In experiments on VScO4 (I41/amd), the optical gap is 3.49 eV (77 K, lowest band of the luminescence excitation spectrum). zircon VScO4 was studied in DD-r2SCANH, where its calculated band gap equals 4.89 eV.

Within DFT (r2SCAN), SnInV4Ta2 [P4/mmm, #123] is found to have a calculated band gap of 0.00 eV.

Co3F10 [P1] was studied in r2SCAN+U, where its calculated band gap equals 0.00 eV.

double perovskite InAgCs2F6 [Fm-3m, #225] was studied in HSEsol, where its calculated band gap equals 4.05 eV.

Within r2SCANh, MgSm2O4 [Pbam, #55] (remark: 4f levels left out) is found to have a calculated band gap of 3.70 eV.

Experiment gives BiNbO4 (phase not stated) a band gap of 2.6 eV. BiNbO4 [P21] was studied in hybrid DFT (HSE06), where its calculated band gap equals 3.97 eV.

CrZn2S4 [C2/m, #12] was studied in r2SCAN+rVV10, where its calculated band gap equals 1.49 eV.

Experimentally, Zn2PN3 (Cmc21) has a band gap of 3.8 eV (powder, 295 K, diffuse reflectance). Zn2PN3 [P63mc, #186] was studied in DFT (r2SCAN), where its calculated band gap equals 2.45 eV.

Within r2SCAN+rVV10, MoCr2Mn2 [I4/mmm] is found to have a calculated band gap of 0.00 eV.

Within r2SCAN+U, FeCsO2 [Pna21, #33] is found to have a calculated band gap of 3.23 eV.

Sc2HgS4 [Fd-3m, #227] was studied in hybrid DFT (HSE06), where its calculated band gap equals 1.13 eV.

Experimentally, Y2O3 (Ia-3) has a band gap of 5.7 eV. Y2O3 [P63/mmc, #194] was studied in DD-r2SCANH with spin-orbit coupling, where its calculated band gap equals 6.05 eV.

Within r2SCAN+rVV10, BiMg3As2P [P63mc, #186] is found to have a calculated band gap of 0.60 eV.

Within r2SCAN+rVV10, SnP2S7 [Aea2, #41] is found to have a calculated band gap of 1.60 eV.

Measurements on Ge2SeS (alloy, Pnma) find a band gap of 1.28 eV (optical absorption). Within hybrid DFT (HSE06), Ge2SeS [R3m] is found to have a calculated band gap of 0.68 eV.

Within DFT (r2SCAN), RuAu2O5 [Pnnm, #58] is found to have a calculated band gap of 0.25 eV.

Within hybrid DFT (HSE06), FeMnTiK3As4 [Aem2, #39] is found to have a calculated band gap of 0.00 eV.

Within hybrid DFT (HSE06), TeS2 [C2, #5] is found to have a calculated band gap of 1.86 eV.

AlBiO3 [Cc, #9] was studied in DFT (r2SCAN), where its calculated band gap equals 3.19 eV.

ZrTiVO6 [Pca21] was studied in r2SCAN+U, where its calculated band gap equals 1.09 eV.

Ca3MoO6 [R-3] was studied in DFT (r2SCAN), where its calculated band gap equals 2.98 eV.

NaTcO5As [C2/c, #15] was studied in hybrid DFT (HSE06), where its calculated band gap equals 2.58 eV.

Fr2Nd2MgCdPo6 [P21/m] was studied in hybrid DFT (HSE06) (remark: 4f levels left out), where its calculated band gap equals 1.75 eV.

Within r2SCAN+rVV10, AlLaAs2 [P21/c, #14] is found to have a calculated band gap of 1.28 eV.

BiAgO2 [P21/m, #11] was studied in optB86b-vdW, where its calculated band gap equals 1.23 eV.

GaInPb2Te5 [Pna21, #33] was studied in r2SCAN+rVV10, where its calculated band gap equals 1.08 eV.

Within DFT (r2SCAN), Sn2ZnV2 [P4/nmm, #129] is found to have a calculated band gap of 0.00 eV.

Mn8Ti5 [Cm, #8] was studied in DFT (r2SCAN), where its calculated band gap equals 0.00 eV.

Within DFT (r2SCAN), Rh2BaGe2As4 [I4/mcm, #140] is found to have a calculated band gap of 0.00 eV.

MgB2C6 [P-31m, #162] was studied in hybrid DFT (HSE06), where its calculated band gap equals 0.00 eV.

Within DFT (r2SCAN), MgPtAl [P63/mmc] is found to have a calculated band gap of 0.00 eV.

Within r2SCAN+U+rVV10, MoCrF7 [P1, #1] is found to have a calculated band gap of 1.84 eV.